Simulation summary

When Heusler LiPd2Ge (Fm-3m) is calculated with BLYP, the average volume per atom is 14.9 Å3/atom. When orthorhombic lanthanum gallium oxide is calculated with PBE+D3, the average volume per atom is 12.0 Å3/atom. Experimentally, it has a volume of 11.74 Å³/atom (diffraction). We ran DFT-PBE on cubic scandium sesquioxide (Ia-3, No. 206) and found that its average volume per atom is 12.1 Å3/atom. Experiment gives it a volume of 11.89 Å³/atom (296 K, diffraction). We ran DFT (LDA) on monoclinic lithium zirconium oxide and found that its average volume per atom is 9.6 Å3/atom. We ran B3LYP on Bi2O2Se (bismuth oxyselenide) (I4/mmm, No. 139) and found that its average volume per atom is 19.4 Å3/atom. When it is measured, the volume is 18.49 Å³/atom (diffraction). We ran r2SCAN+rVV10 on Ag4V2O7 (silver pyrovanadate) (Pbca, No. 61) and found that its average volume per atom is 13.2 Å3/atom. When CsCl-type HoRh is calculated with BEEF-vdW, the average volume per atom is 20.0 Å3/atom. Experimentally, HoRh (Pm-3m) has a volume of 19.26 Å³/atom (diffraction). When KBiSe2 (R-3m) is calculated with r2SCAN-L, the average volume per atom is 30.4 Å3/atom. Measurements on it find a volume of 30.22 Å³/atom (298 K, diffraction). When LuCo3 (R-3m, No. 166) is calculated with DFT-r2SCAN, the average volume per atom is 14.1 Å3/atom. When inverse spinel ferrous orthotitanate (Imma, No. 74) is calculated with vdW-DF3-opt2, the average volume per atom is 10.5 Å3/atom. When Fe2TiO4 (Fd-3m) is measured, the volume is 11.14 Å³/atom (diffraction). When EuCd2P2 (P-3m1, No. 164) is calculated with RPBE, the average volume per atom is 24.3 Å3/atom. We ran MS2 on KOH (caustic potash) (P2_1/c, No. 14) and found that its average volume per atom is 13.8 Å3/atom. In experiments on it, the volume is 14.04 Å³/atom (diffraction). When orthorhombic osmium diboride is calculated with revPBE+D3, the average volume per atom is 9.0 Å3/atom. When it is measured, the volume is 9.18 Å³/atom (diffraction). We ran r2SCAN+D4 on AlB2-type yttrium disilicide and found that its average volume per atom is 18.9 Å3/atom. As measured, YSi2 (P6/mmm) has a volume of 17.53 Å³/atom (diffraction). When AlB2-type lutetium diboride (P6/mmm, No. 191) is calculated with AM05, the average volume per atom is 10.9 Å3/atom. In experiments on it, the volume is 11.26 Å³/atom (diffraction). We ran DFT-PBEsol on ilmenite (iron titanium trioxide) and found that its average volume per atom is 10.1 Å3/atom. Experimentally, FeTiO3 (R-3) has a volume of 10.53 Å³/atom (diffraction). We ran HSE06+D3 on BaMnF4 (barium manganese tetrafluoride) (Cmc2_1, No. 36) and found that its average volume per atom is 15.7 Å3/atom. Measurements on it find a volume of 15.93 Å³/atom (245 K, diffraction). When LiNO3 (lithium nitrate) (R-3c, No. 167) is calculated with B3LYP, the average volume per atom is 9.9 Å3/atom. When rhombohedral titanous fluoride is calculated with revPBE, the average volume per atom is 15.7 Å3/atom. Experiment gives it a volume of 14.53 Å³/atom (diffraction). When TmZn (Pm-3m, No. 221) is calculated with SCAN, the average volume per atom is 20.9 Å3/atom. Measurements on it find a volume of 21.70 Å³/atom (diffraction). We ran DFT-PBE on Cs2CdGe3S8 (P2_12_12_1, No. 19) and found that its average volume per atom is 32.1 Å3/atom. Experiment gives it a volume of 28.32 Å³/atom (293 K, diffraction). We ran revPBE on NaCl-type rubidium bromide and found that its average volume per atom is 47.0 Å3/atom. Experiment gives it a volume of 40.65 Å³/atom (diffraction). We ran r2SCAN0 on TmNi2B2C (I4/mmm) and found that its average volume per atom is 10.3 Å3/atom. When rocksalt lanthanum monophosphide (Fm-3m, No. 225) is calculated with r2SCANh, the average volume per atom is 28.0 Å3/atom. When it is measured, the volume is 27.34 Å³/atom (diffraction).